DFT results

compound  space group  system  functional  remark  result  experiment
KPaS4Sc2  R-3m, #166  (0001)-oriented surface  r²SCAN  -  surface energy 0.60 J/m2  -
C3Re4V  P-6m2, #187  -  r²SCAN  -  volume 10.9 Å³/atom  -
MgNi4As2  P42/mnm  (201) surface, no spin  r²SCAN  -  surface energy 1.29 J/m2  -
Ag30Cu4I32Te3  P2, #3  (100)-oriented surface  r²SCAN+rVV10  perhaps lowered by a distortion  surface energy 0.23 J/m2  -
ordered Mg0.5Cd0.25Zn0.25Se  I-42m, #121  -  r²SCAN+rVV10  -  volume 25.6 Å³/atom  -
Ni3Pd2  R-3m, #166  -  r²SCAN  -  volume 12.6 Å³/atom  -
MoSSb2  P-1, #2  (101)-oriented surface  r²SCAN  -  surface energy 0.42 J/m2  -
B23C18N23  P-6m2, #187  -  r²SCAN  -  net magnetic moment 0.00 μB/atom  -
K2Nb3Se6  P6_3/mcm, #193  -  r²SCAN  -  net magnetic moment 0.00 μB/atom  -
GeO6Se2  Pa-3, #205  -  r²SCAN+rVV10  -  bulk modulus 67 GPa  -
Fe6O7  P1, #1  -  r²SCAN+U+rVV10  -  volume 10.8 Å³/atom  -
Sr2Pt  Fm-3m  -  r²SCAN+rVV10  -  mean energy of a set of vacancies 1.11 eV  -
SrZnHf2O6  R-3  -  r²SCAN  -  net magnetic moment 0.00 μB/atom  -
HgS2Se6  C2, #5  -  r²SCAN+rVV10  -  density 5.39 g/cm³; energy above competing phases 117 meV/atom; cohesive energy 2.51 eV/atom; states at Fermi level 0.02 per eV per atom  -
Hf5N10Y4  Cm, #8  (10-2)-oriented surface  r²SCAN  -  surface energy 1.43 J/m2  -
ClCuMgS11Zn10  Pmc2_1, #26  -  r²SCAN+rVV10  -  computed band gap 1.50 eV  -
Cd2ISb3  C2/c, #15  -  an optimally tuned hybrid with spin-orbit coupling  -  computed band gap 1.45 eV  -
La2Pt4Ge3P  Pm  -  r²SCAN  -  density 11.38 g/cm³; energy above competing phases 31 meV/atom; cohesive energy 5.62 eV/atom; states at Fermi level 0.50 per eV per atom  -
Er2SrTe4  R-3m, #166  -  r²SCAN+rVV10  -  shear modulus 17 GPa; Young's modulus 43 GPa  -
Ca2Al2SiO7 (C2AS)  P2_1, #4  -  r²SCAN  -  volume 12.4 Å³/atom  Ca2Al2SiO7 (P-421m): volume = 12.57 Å³/atom (diffraction)
BaScN3  Cmme  -  r²SCAN+rVV10  -  computed least direct gap 0.54 eV; computed band gap with spin-orbit coupling 0.34 eV  -
Al2S4Te  I4/m, #87  -  DD-RSH-CAM with spin-orbit coupling  -  computed band gap 2.89 eV  -
Pt2ReTa4  I4/mmm, #139  -  r²SCAN  -  shear modulus 107 GPa; Young's modulus 281 GPa  -
Zn2Hf5N4  P63/mmc  -  r²SCAN  -  volume 13.3 Å³/atom  -